Task: estimate the DFT-LDA result for Ag₂GeSiTi₂(100) (Pmn2₁) (5.7 Å slab) (remark: doubtful: it includes the strain energy of another functional's geometry).
Answer: E_surf 1.91 J/m2

Q: What does r2SCAN meta-GGA give for chromium replacing germanium (Cr_Ge) in ilmenite-type zinc metagermanate (with 25% chromium)?
A: The theoretical maximum bandgap in the neighbourhood of the Fermi energy is 1.977 eV and the theoretical energy separation between the highest filled and lowest empty states is 0.000 eV.

Q: What does PET-MAD-S 1.6 (machine-learned potential) give for CdTe₄Zn₃ (P4̄3m)?
A: The atomic volume is 30.1 Å³ per atom.

Experiment gives Cu3Sn (Cmcm) a band gap of 0 eV (metallic, no gap).
Task: estimate the PBE+D3 result for Cu₃Sn (P6₃/mmc).
Answer: theoretical bandgap 0.00 eV